{"formula": "B2Nb2SO7", "sg": "Cm", "xc": "PBE", "hole effective mass (harmonic mean over directions) [m_e]": 1.300}
{"formula": "RbK5Cl6", "sg": "C2/m", "xc": "PBEsol", "shortest Cl–neighbor distance in the first coordination shell [angstrom]": 3.085, "longest Cl–X distance (X = first-shell neighbor) [angstrom]": 3.215}
{"formula": "TaNbCN", "sg": "P3m1", "case": "-0.5% [1-100] uniaxial strain", "xc": "PBE", "density of states within about 0.2 eV of the Fermi energy [states/eV per atom]": 0.521, "average Fermi velocity [10⁵ m/s]": 3.664, "strain energy [meV atom⁻¹]": 0.426, "uniaxial stress σ (positive in tension) [GPa]": -2.298}
{"formula": "GeHfO4", "sg": "Cmmm", "xc": "GW (G0W0@PBEsol)", "computed minimum direct energy gap [eV]": 3.196}
{"formula": "NaBiO2", "sg": "P4mm", "case": "at 7.5 GPa", "xc": "PBE", "mean atomic volume [Å^3/atom]": 13.9, "observed": "NaBiO2 (C2/c) at ambient pressure: volume = 15.60 Å³/atom (diffraction)"}
{"formula": "Ni2GeSi", "sg": "P2_1/m", "case": "-2% [010] uniaxial strain", "xc": "PBE", "longest Si–X distance (X = first-shell neighbor) [angstrom]": 2.403, "mean transverse normal strain [%]": 0.850}
{"formula": "wurtzite InSb", "sg": "P63mc", "xc": "r²SCAN+rVV10", "lowest Γ-point phonon frequency excluding acoustic modes (imaginary reported as negative) [cm⁻¹]": 32.49}
{"formula": "SnGeO4", "sg": "Cmmm", "case": "+2% (001) biaxial strain", "xc": "PBEsol", "remark": "doubtful", "ε(0)": 14.6}
{"formula": "Li2InHg", "sg": "Fm-3m", "case": "under 2 GPa pressure", "xc": "PET-OMat-S (machine-learned potential)", "G_VRH [GPa]": 23.47, "VRH-averaged elastic modulus E [GPa]": 59.50, "C11 [GPa]": 58.15, "C12 [GPa]": 34.88, "C44 [GPa]": 37.43, "Poisson's ratio (Voigt–Reuss–Hill average)": 0.267}
{"formula": "SrPd2As2", "sg": "P4/nmm", "xc": "PBEsol", "heat of formation [eV per atom]": -0.80}
{"formula": "GaAlO3", "sg": "C2/m", "case": "lattice parameters set to InAlO3 values", "xc": "PBE", "computed minimum direct energy gap [eV]": 1.977, "observed": "GaAlO3 (alloy, R-3c): band gap = 6.45 eV (film, XPS energy-loss onset)"}
{"formula": "La2ScTiO6", "sg": "P4/mmm", "case": "under 3 GPa pressure", "xc": "r²SCAN", "density of states within about 0.2 eV of the Fermi energy [states/eV per atom]": 0.357, "electron spin polarization in an energy window around E_F [%]": 59.89}
{"formula": "LaAsTe3", "sg": "P2_1/m", "xc": "r²SCAN+D3(BJ)", "computed E_gap [eV]": 0.00}
{"formula": "CsRbBi2F8", "sg": "P2/m", "case": "+0.5% (010) biaxial strain", "xc": "CHGNet 0.3.0 (machine-learned potential)", "strain energy [meV atom⁻¹]": 0.196, "avg. in-plane stress (+ = tension) [GPa]": 0.332}
{"formula": "t-zirconia", "xc": "B3LYP", "computed E_gap [eV]": 6.08, "observed": "band gap = 5.8 eV (tetragonal)"}
{"formula": "NaLiCr2F8", "sg": "Immm", "case": "+0.8% (100) biaxial strain", "xc": "PBEsol", "magnetic moment per atom [μB per atom]": 0.50}